We ran MS2 on SrGaSiH in P3m1, #156 (+2.4% equibiaxial strain in (10-10)) and found that its mean atomic volume is 19.5 Å³/atom. In the lab, unstrained SrGaSiH (P3m1) shows a volume of 19.00 Å³/atom (diffraction). When Ba2PbMoO6 in I4/m is calculated with MGGAC, the computed energy gap is 1.48 eV. When HfTiCo2B6 in C2/m, #12 is calculated with PBEsol, the mean atomic volume is 8.5 Å³/atom. When MnScSb2 in P-3m1, #164 is calculated with PET-OMat-S (machine-learned potential), the arithmetic mean of the Voigt and Reuss shear moduli is 38.12 GPa, the Young's modulus E in the Hill approximation is 94.51 GPa, the c11 is 96.91 GPa, the c12 is 36.34 GPa, the c13 is 47.99 GPa and the c33 is 85.94 GPa.